Q: What does rSCAN give for Ba2ZrPbO6 (P4/mmm) (-1.2% biaxial strain in the (001) plane)?
A: The harmonic mean of the directional hole effective masses is 0.566 mₑ.

Q: What does MACE-MPA-0 (machine-learned potential) give for PtFe3 (P4/mmm) (on the lattice of MnFe3) (remark: without LO-TO splitting)?
A: The highest phonon wavenumber at q = 0 (without LO–TO splitting) is 291 cm^-1.

Q: What does rVV10 give for GeSc2Te4 (R-3m)?
A: The C33 is 51.49 GPa, the C44 is 14.90 GPa and the Voigt-Reuss-Hill Poisson ratio ν_VRH is 0.260.

Q: What does PET-OMat-S (machine-learned potential) give for tetragonal palladium(II) fluoride?
A: The cell volume per atom is 14.4 Å3/atom.
When it is measured, the volume is 13.87 Å³/atom (diffraction).

Task: estimate the PBE+D3(BJ) result for In4S2SeTe (P3m1).
Answer: cell volume per atom 29.0 Å3/atom

Q: What does SevenNet-0 (machine-learned potential) give for HfO6Pb2Sn (I4mm)?
A: The cell volume per atom is 14.3 Å3/atom.

Task: estimate the DFT (LDA) result for VRh3 (Pm-3m).
Answer: DOS near E_F (about ±0.2 eV) 0.595 states/eV per atom and Fermi velocity averaged over the Fermi surface 4.858 10⁵ m/s

Task: estimate the DFT-PBEsol result for Al8Mn4Sc (I4/mmm) (+1.5% uniaxial strain along [100]).
Answer: cell volume per atom 14.1 Å3/atom
In experiments on unstrained Al8Mn4Sc (I4/mmm), the volume is 14.99 Å³/atom (diffraction).

Q: What does DFT-r2SCAN give for cubic perovskite CsCaCl3 (Pm-3m) (remark: without LO-TO splitting)?
A: The highest phonon wavenumber at q = 0 (without LO–TO splitting) is 270 cm^-1.

Task: estimate the DFT-r2SCAN result for AsNbSi (P4/nmm).
Answer: cell volume per atom 16.2 Å3/atom
As measured, AsNbSi (P4/nmm) has a volume of 16.04 Å³/atom (diffraction).

Q: What does LAK give for Si4TaTi2V (Pmm2) (at 16 GPa)?
A: The DOS near E_F (about ±0.2 eV) is 0.469 states/eV per atom.

Q: What does MACE-MPA-0 (machine-learned potential) give for MgCdZn2O4 (Imm2) (remark: doubtful: it relaxed to a cell whose proportions differ from the given one's by over 8%)?
A: The isotropic shear modulus μ (Hill approximation) is 42.02 GPa, the E_VRH is 110.6 GPa, the Γ-point frequency of the computational cell's topmost phonon branch is 504.6 cm^-1 and the energy relative to the P4/mmm ordering is -8.006 meV/atom.

Task: estimate the r2SCAN+rVV10 result for Li7Pb2 (Cmmm) (+1.5% uniaxial strain along [100]).
Answer: theoretical E_gap 0.00 eV

Task: estimate the PBE+D3(BJ) result for In8Te2Se3S3 (P3m1) (+1.6% uniaxial strain along [1-100]).
Answer: cell parameter a 4.097 Å, unit cell dimension c 33.24 Å, density 5.231 g/cc, mean nearest-neighbour distance 2.667 Å, shortest Se nearest-neighbour distance 2.667 Å and longest Se–neighbour distance in the first coordination sphere 2.680 Å

Task: estimate the DFT-r2SCAN result for N2VW (P-3m1) (remark: doubtful: it includes the strain energy of another functional's geometry).
Answer: formation energy from the elements -0.79 eV/atom

Task: estimate the DFT-PBEsol result for Ag4GeSb4Si (Amm2).
Answer: cell volume per atom 23.1 Å3/atom

Task: estimate the MACE-MPA-0 (machine-learned potential) result for HfIn2O4Pb (P-3m1) (remark: without LO-TO splitting).
Answer: highest phonon wavenumber at q = 0 (without LO–TO splitting) 484 cm^-1

Q: What does MACE-MPA-0 (machine-learned potential) give for spinel CrCuS4Ti (Imma) (-0.5% biaxial strain in the (100) plane)?
A: The E_strained − E_unstrained is 0.457 meV/atom and the mean in-plane stress σ_∥ (positive = tensile) is -0.826 GPa.

Task: estimate the MACE-MPA-0 (machine-learned potential) result for TiVO4 (I-4m2) (started as Imm2).
Answer: structural energy difference relative to the P21/c form 5.59 meV/atom

Task: estimate the LAK result for Mg4S2SeTe (Imma) (Imma order with 62% unlike pairs) (remark: doubtful: it includes the strain energy of another functional's geometry).
Answer: energy relative to the Cmmm ordering -19.57 meV/atom

Q: What does GFN1-xTB (tight binding) give for MoS4W (P-6m2) (-3% biaxial strain in the (0001) plane) (remark: doubtful: it relaxed to a cell whose proportions differ from the given one's by over 8%)?
A: The electron band mass is 1.00 mₑ.

Q: What does DFT-PBE give for cobalt aluminide (P-3m1) (on the lattice of CoFe)?
A: The total magnetic moment per atom is 0.00 μ_B/atom.

Task: estimate the vdW-DF-cx result for copper (Fm-3m).
Answer: C44 87.93 GPa
Experimentally, it has a C44 of 75.4 GPa (at room temperature, by averaging published measurements, on single crystals).

Task: estimate the revPBE result for Ge2Si2Ti3Zr (Pm) (remark: doubtful: it includes the strain energy of another functional's geometry).
Answer: formation energy from the elements -0.69 eV/atom